Computed values

Q: What does PBE0 give for rock-salt CaO (space group Fm-3m)?
A: The isotropic shear modulus is 80.8 GPa, the isotropic Young's modulus is 196 GPa, the isotropic Poisson's ratio is 0.215, the elastic constant C11 is 222 GPa, the elastic constant C12 is 61.4 GPa and the elastic constant C13 is 61.4 GPa.
As measured, it has a shear modulus of 81 GPa (rock salt, 298 K, Hill average of single-crystal constants, ultrasonic pulse), a Young's modulus of 200 GPa (ceramic), a Poisson's ratio of 0.218 (rock salt, 298 K, Hill average of single-crystal constants, pulse ultrasonics), a C11 of 224 GPa (lime, single crystal, 298 K) and a C12 of 57.67 GPa (B1).

Q: What does vdW-DF3-opt2 give for goslarite (ZnSO4·7H2O)?
A: The isotropic shear modulus is 11.8 GPa, the isotropic Young's modulus is 31.2 GPa, the isotropic Poisson's ratio is 0.321, the elastic constant C11 is 41.6 GPa, the elastic constant C12 is 23.7 GPa and the elastic constant C13 is 23.4 GPa.

Task: estimate the PBE+D3 result for cyanospinel K2Hg(CN)4.
Answer: isotropic shear modulus 2.49 GPa, isotropic Young's modulus 7.11 GPa, isotropic Poisson's ratio 0.426, elastic constant C11 21.1 GPa, elastic constant C12 13.4 GPa and elastic constant C13 13.4 GPa

Q: What does HSE06+D3 give for alpha-CsCl?
A: The isotropic shear modulus is 12.0 GPa, the isotropic Young's modulus is 29.8 GPa, the isotropic Poisson's ratio is 0.245, the elastic constant C11 is 39.0 GPa, the elastic constant C12 is 9.8 GPa and the elastic constant C13 is 9.8 GPa.
As measured, CsCl (Pm-3m) has a shear modulus of 10 GPa (cubic, 293 K, polycrystal average from single-crystal data), a Young's modulus of 25.17 GPa (CsCl structure, polycrystal, 298 K, Voigt-Reuss-Hill average of single-crystal constants, from single-crystal elastic constants), a Poisson's ratio of 0.27 (cubic, polycrystal, 293 K), a C11 of 36.4 GPa (cesium chloride) and a C12 of 9.2 GPa (single crystal, 293 K, ultrasonic).

Q: What does r²SCAN+rVV10 give for rock-salt SnTe (space group Fm-3m)?
A: The isotropic shear modulus is 31.7 GPa, the isotropic Young's modulus is 77.6 GPa, the isotropic Poisson's ratio is 0.223, the elastic constant C11 is 137 GPa, the elastic constant C12 is 1.8 GPa and the elastic constant C13 is 1.8 GPa.
In experiments on it, the shear modulus is 20.8 GPa (isotropic average of measured elastic constants), the Young's modulus is 51.2 GPa (ultrasonic pulse echo), the Poisson's ratio is 0.267 (isotropic average of measured elastic constants), the C11 is 112.5 GPa (298 K) and the C12 is 2.1 GPa (298 K).

Q: What does optB86b-vdW give for Cu?
A: The isotropic shear modulus is 53.8 GPa, the isotropic Young's modulus is 144 GPa, the isotropic Poisson's ratio is 0.341, the elastic constant C11 is 188 GPa, the elastic constant C12 is 132 GPa and the elastic constant C13 is 132 GPa.
In the lab, it shows a shear modulus of 44 GPa (fcc), a Young's modulus of 120 GPa (hard drawn), a Poisson's ratio of 0.35 (298 K), a C11 of 168 GPa (single crystal, 300 K) and a C12 of 121.4 GPa (fcc).

Q: What does r²SCAN+D4 give for Mo?
A: The isotropic shear modulus is 129 GPa, the isotropic Young's modulus is 336 GPa, the isotropic Poisson's ratio is 0.299, the elastic constant C11 is 503 GPa, the elastic constant C12 is 166 GPa and the elastic constant C13 is 166 GPa.
Measurements on it find a shear modulus of 125.1 GPa (ultrasonic interferometry), a Young's modulus of 332 GPa (nanoindentation), a Poisson's ratio of 0.32, a C11 of 464.7 GPa (bcc, single crystal, listed beside 0 K calculations) and a C12 of 176 GPa (bcc).

Task: estimate the AM05 result for NiSO4·H2O (space group C2/c).
Answer: isotropic shear modulus 35.7 GPa, isotropic Young's modulus 90.7 GPa, isotropic Poisson's ratio 0.270, elastic constant C11 165 GPa, elastic constant C12 66.6 GPa and elastic constant C13 38.6 GPa

Q: What does rev-vdW-DF2 give for Ca4LaO(BO3)3 (space group Cm)?
A: The isotropic shear modulus is 39.5 GPa, the isotropic Young's modulus is 105 GPa, the isotropic Poisson's ratio is 0.324, the elastic constant C11 is 153 GPa, the elastic constant C12 is 65.2 GPa and the elastic constant C13 is 81.8 GPa.

Q: What does MS2 give for iron pyrite (FeS2)?
A: The isotropic shear modulus is 141 GPa, the isotropic Young's modulus is 317 GPa, the isotropic Poisson's ratio is 0.125, the elastic constant C11 is 384 GPa, the elastic constant C12 is 19.7 GPa and the elastic constant C13 is 19.7 GPa.
As measured, it has a shear modulus of 132.5 GPa (pyrite), a Young's modulus of 299.9 GPa (pyrite), a Poisson's ratio of 0.15 (pyrite, isotropic polycrystalline average), a C11 of 381.8 GPa (single crystal, 300 K) and a C12 of 31 GPa (pyrite, single crystal, 298 K).

Q: What does r²SCAN+D4 give for γ′-Ni3Al?
A: The isotropic shear modulus is 105 GPa, the isotropic Young's modulus is 269 GPa, the isotropic Poisson's ratio is 0.285, the elastic constant C11 is 283 GPa, the elastic constant C12 is 171 GPa and the elastic constant C13 is 171 GPa.
In experiments on Ni3Al (Pm-3m), the shear modulus is 77.3 GPa (L1_2), the Young's modulus is 201 GPa (γ', polycrystalline average), the Poisson's ratio is 0.305 (cubic L12, ceramic, 300 K), the C11 is 230 GPa and the C12 is 147.9 GPa (single crystal, 300 K).

Q: What does revPBE+D3 give for BaV2O6·H2O (space group P212121)?
A: The isotropic shear modulus is 16.6 GPa, the isotropic Young's modulus is 42.7 GPa, the isotropic Poisson's ratio is 0.289, the elastic constant C11 is 55.8 GPa, the elastic constant C12 is 30.7 GPa and the elastic constant C13 is 24.8 GPa.